Lattice constant c: calculated and measured

LiSbF6 (R-3): calculated: r²SCAN 13.62 Å; GGA-PBEsol 5.617 Å | experiment: 13.6 Å (rhombohedral, single crystal, single-crystal X-ray diffraction)
Tm3Co11B4 (P6/mmm): calculated: GGA-PBE 9.723 Å | experiment: 9.853 Å (Ce3Co11B4 type, 298 K)
hexagonal SrNiO3 (P63/mmc): calculated: HSE 4.733 Å; r²SCAN 4.735 Å | experiment: 4.86 Å; 4.856 Å (powder X-ray diffraction)
Os2B3 (P63/mmc): calculated: r²SCAN 12.88 Å | experiment: 12.91 Å (hexagonal)
delafossite PrCuO2: calculated: GGA-PBE 17.13 Å | experiment: 17.086 Å (powder XRD); 17.09 Å (diffraction)
Ba6Ni5O15 (R32): calculated: r²SCAN 12.74 Å | experiment: 12.867 Å (single crystal, single-crystal X-ray diffraction)
YPt5Al2 (I4/mmm): calculated: GGA-PBEsol 14.99 Å; r²SCAN 15.09 Å | experiment: 14.948 Å (polycrystal, Guinier powder X-ray diffraction)
Rb3NbO8 (I-42m): calculated: GGA-PBE 8.264 Å; HSE 8.177 Å; r²SCAN 7.963 Å | experiment: 8.063 Å (single crystal, single-crystal X-ray diffraction)